Simulation summary

At the r²SCAN level, pyrochlore Nd₂Pt₂O₇ shows a cell volume per atom of 12.9 Å^3/atom. When it is measured, the volume is 12.80 Å³/atom (diffraction). At the r²SCAN level, Ca5Y3S8 in R-3m shows a B_0 of 74 GPa. According to r2SCAN+U, SmCrTeO₆ in P3̄1c, No. 163 (remark: 4f moments left out) has a largest atom-resolved magnetic moment of 2.43 μ_B, a magnetic polarization J of 0.00 T and an energy change from FM to the most stable non-FM ordering of -5 meV per magnetic atom. According to r2SCAN+U, Fe5(PO4)4 in P-1 has a largest atom-resolved magnetic moment of 4.01 μ_B, a magnetic polarization J of 0.00 T and an energy change from FM to the most stable non-FM ordering of -8 meV per magnetic atom. According to r2SCAN+rVV10, stannite-type CuZn₂GaS₄ has a shear elastic modulus of 37 GPa and a tensile modulus of 97 GPa. At the r²SCAN level, intermetallic Hf₄Co₂In₄Sn in P2/m, No. 10 shows a calculated VBM–CBM gap of 0.00 eV. According to r²SCAN, intermetallic BaSn₃ in I4/mmm, No. 139 has a ΔH_f of -0.48 eV per atom. Experimentally, BaSn3 (P63/mmc) has a formation enthalpy of -189 kJ/mol (relative to gray tin). At the r²SCAN level, Sr₂SeCl₂ in P3̄m1, No. 164 shows a cell volume per atom of 29.6 Å^3/atom.